We ran PBEsol on HfZrSn2S8 (C2/m) (+0.5% uniaxial strain along [010]) (remark: doubtful: the gap is so narrow that the bands may be inverted) and found that its mean electron effective mass is 0.16 electron masses.

We ran PBE on trigonal ZrSi3C2Ge2 (#156) and found that its volume is 15.1 Å³ per atom.

When orthorhombic ZnIn2Se4 (#40) is calculated with r2SCAN (remark: doubtful: it includes the strain energy of another functional's geometry), the energy relative to the I-4 order is 12.19 meV/atom.

We ran r2SCAN on cubic NbO2 (#205) and found that its bulk modulus is 272 GPa. In experiments on NbO2 (distorted rutile (alpha), I41/a), the bulk modulus is 236 GPa (single crystal, ultrasonic measurements).